DFT results

Q: What does DFT (PBEsol) give for a (001)-oriented CuZnS<sub>4</sub> surface (P2<sub>1</sub>/c) (t<sub>film</sub> = 11.9 Å)?
A: The density of states within about 0.2 eV of the Fermi energy is 0.381 states/eV per atom.

Task: estimate the PBE+D3 result for a (11-20)-oriented LaAgO<sub>2</sub> surface (R-3m) (t<sub>film</sub> = 3.8 Å).
Answer: ionization potential 4.75 eV

Task: estimate the PET-OMat-S (machine-learned potential) result for Zn<sub>4</sub>SnGeSi<sub>2</sub>N<sub>8</sub> (P1).
Answer: formation energy from the elements -0.47 eV atom⁻¹

Q: What does DFT (PBEsol) give for thortveitite-type Sc<sub>2</sub>Si<sub>2</sub>O<sub>7</sub>?
A: The lattice parameter a is 6.479 Å, the lattice constant b is 8.488 Å and the unit cell dimension c is 4.695 Å.
In experiments on Sc2Si2O7 (C2/m), a = 6.505, b = 8.501, c = 4.68 Å (295 K, powder X-ray diffraction, on the paper's own axes).

Q: What does r2SCAN+D3(BJ) give for a two-dimensional (2D) nanosheet of 2H-WSSe (layer count 2)?
A: The direction-averaged hole mass m<sub>h</sub> (harmonic mean) is 1.153 m_0.

Task: estimate the r2SCAN+D3(BJ) result for PbGa<sub>2</sub>GeTe<sub>2</sub> (C2/m).
Answer: cell volume per atom 30.7 Å³ per atom

Task: estimate the r2SCAN meta-GGA result for substitutional Si on the B site (SiB) in KBe<sub>2</sub>BO<sub>3</sub>F<sub>2</sub> (R32) (1 out of 4).
Answer: total spin moment per cell 1 μ_B and maximum site-projected spin moment 0.268 μ_B

Task: estimate the r2SCAN+D3(BJ)-ATM result for substitutional In on the Ta site (InTa) in TaMoS<sub>3</sub>Te (P3m1) (1 out of 4).
Answer: substitutional energy 3.59 eV

Q: What does DFT (PBEsol) give for Hf<sub>2</sub>NbCN<sub>2</sub> (Pmm2)?
A: The lattice parameter a is 3.175 Å, the lattice constant b is 4.481 Å and the unit cell dimension c is 9.536 Å.

Task: estimate the DFT (PBE) result for Pt<sub>2</sub>Cd<sub>3</sub>InZn<sub>2</sub> (I4mm) (remark: doubtful: it includes the strain energy of another functional's geometry).
Answer: mixing energy relative to PtCd<sub>2</sub>Zn and PtIn<sub>2</sub>Zn in the P4/mmm structure -29.09 meV/atom

Q: What does DFT (PBE) give for a neutral F-site vacancy (VF) in BaZnBO<sub>3</sub>F (P-6) (supercell of 28 atoms)?
A: The average outward displacement of the defect's nearest neighbors is -0.541 Å and the maximum change in position of a host atom is 0.541 Å.

Task: estimate the PBE0 result for a neutral Al-site vacancy (VAl) (site 2 of 2) in GaAl<sub>2</sub>N<sub>3</sub> (P3m1) (supercell of 24 atoms) (remark: doubtful: the moment doesn't fit the electron count, so bands are partly filled on this k-mesh).
Answer: calculated widest gap in the density of states around E<sub>F</sub> 2.271 eV, calculated occupied-unoccupied gap 0.000 eV, total spin moment per cell 1.5 μ_B and maximum site-projected spin moment 0.436 μ_B
In experiments on GaAl2N3 (alloy, P63mc), the band gap is 4.87 eV (film, optical transmittance and reflectance).